First-principles data

| Formula | Space group | System | observed | Method | Remark | Result |
|---|---|---|---|---|---|---|
| Hf2MoTl | Cmmm | - | - | LDA (VWN) | - | mean density of states in a window of roughly ±0.4 eV centred on E_F 0.598 states/eV per atom |
| HfTiNS | P6₃mc, no. 186 | - | - | MACE-MPA-0 (machine-learned potential) | - | elastic modulus C44 93.04 GPa; Poisson's ratio (Hill) 0.246; longitudinal sound velocity v_l (polycrystalline) 5.570 km s⁻¹; polycrystalline transverse sound velocity 3.233 km s⁻¹; Debye characteristic temperature from elastic data 450.4 K |
| Y3Rh2Ag | P4/mmm | -1.5% biaxial strain in the (001) plane | - | PET-OMAD-S (machine-learned potential) | - | energy relative to the unstrained structure 3.630 meV atom⁻¹; mean in-plane normal stress in the tension-positive convention -1.884 GPa |
| titanium tungsten vanadium carbide (TiWVC₃) | P3m1, no. 156 | (101̄0) in-plane biaxial strain of +1% | - | DFT (PBEsol) | - | mean density of states in a window of roughly ±0.2 eV centred on E_F 0.475 states/eV per atom; energy relative to the unstrained structure 3.955 meV atom⁻¹; mean in-plane normal stress in the tension-positive convention 6.447 GPa |
| CsAu2F3 | Immm | - | - | PET-MAD-S 1.6 (machine-learned potential) | without LO-TO splitting | highest-frequency Γ mode without LO–TO splitting 475 cm⁻¹ |
| magnesium mercury telluride (MgHg₂Te₃) | Cmc2₁, no. 36 | - | - | MVS | - | calculated E_g (direct) 1.917 eV |
| LuBiO₂I₂ | P4mm, no. 99 | - | - | DFT-LDA | - | formation energy per atom -2.19 eV atom⁻¹ |
| CuAgZnGeS₄ | I4̄, no. 82 | - | - | r2SCAN meta-GGA | - | calculated energy band gap 0.73 eV |
| AgCuIn₂SeSTe₂ | P1, no. 1 | - | - | HSE06 hybrid DFT | - | effective mass of electrons 0.10 m0 |
| palladium (Pd) | - | - | plasma energy = 5.46 eV (Drude fit by eye to infrared optical constants) | r2SCAN meta-GGA | - | mean density of states in a window of roughly ±0.4 eV centred on E_F 1.749 states/eV per atom; directionally averaged bare plasma frequency 7.305 eV; product of resistivity and electron mean free path, averaged over directions 4.471 10⁻¹⁶ Ω m² |
| InGaN2 | P3m1 | - | In0.5Ga0.5N (alloy, wurtzite, P63mc): band gap = 1.75 eV (film, 295 K, optical absorption) | r2SCANh | - | calculated energy band gap 1.36 eV |
| InSc3Ag2 | P4/mmm | - | - | PET-MAD-S 1.6 (machine-learned potential) | - | formation energy per atom -0.36 eV atom⁻¹ |